DFT results

We ran DFT-HSE06 on the Fe_Co defect in PdCoGe (space group P-62m) (sublattice concentration 1/9) (remark: not the ground state; doubtful: the cell isn't fully relaxed) and found that its density of states within about 0.4 eV of the Fermi level is 0.266 states/eV per atom, its spin polarisation near the Fermi level is -7.43 %, its net spin moment of the cell is 17.3 μB and its largest spin moment on one atom is 3.352 μB.
We ran DFT-r2SCAN on the Hf_Gd defect in pyrochlore Gd2Ti2O7 (sublattice concentration 1/8) and found that its substitution energy is 1.2 eV.
When the (110) surface of BiO2 (space group C2/c) (t_film = 5.9 Å) is calculated with r2SCAN+D3(BJ), the work function is 5.6 eV.
We ran DFT-r2SCAN on TaSn2 (space group Fddd) and found that its volume is 22 Å³ per atom. As measured, it has a volume of 22.04 Å³/atom (diffraction).
We ran DFT (LDA) on the O_i^{0} defect in Zn6S5Se (space group C222) (24-atom supercell, referenced to the pure elements) (remark: doubtful: it includes the strain energy of another functional's geometry) and found that its formation energy is -0.5 eV.
We ran SG4 on the V_Ba^{0} defect (site 3 of 3) in KBa3Nb4O12 (space group P4/mmm) (40-atom supercell, referenced to the pure elements) (remark: doubtful: it includes the strain energy of another functional's geometry) and found that its formation energy is 3.6 eV.
We ran DFT-PBEsol on the (100) surface of BaAl2S4 (space group I422) (t_film = 11.5 Å) and found that its electron affinity is 2.7 eV.
When Mg3Ni5O8 (space group R-3m) is calculated with r2SCAN+rVV10 (remark: not the ground state), the largest spin moment on one atom is 1.700 μB.
We ran DFT-HSE06 on the Au_Mg defect in wolframite-type MgMoO4 (sublattice concentration 1/4) and found that its calculated widest gap near the Fermi level is 1.163 eV and its calculated gap between filled and empty levels is 0.000 eV. In the lab, MgMoO4 (C2/m) shows an optical gap of 4.97 eV (the energy at which the edge's Urbach tails converge, from 100 to 500 K, by optical absorption, on a single crystal).
When Tl2InTiCl6 (space group R-3) is calculated with vdW-DF, the density of states within about 0.4 eV of the Fermi level is 0.414 states/eV per atom, the spin polarisation near the Fermi level is 99.60 % and the largest spin moment on one atom is 0.938 μB.
When the Mo_Ge defect in Fe13Ge3 (space group Pm-3m) (sublattice concentration 1/6) is calculated with r2SCAN+rVV10 (remark: doubtful), the density of states within about 0.4 eV of the Fermi level is 0.613 states/eV per atom, the spin polarisation near the Fermi level is -37.72 %, the net spin moment of the cell is 64.68 μB and the largest spin moment on one atom is 2.885 μB.
We ran DFT-PBEsol on In4GaAs2Sb3 (space group Imm2) (remark: without LO-TO splitting) and found that its highest zone-center phonon frequency is 214 cm⁻¹.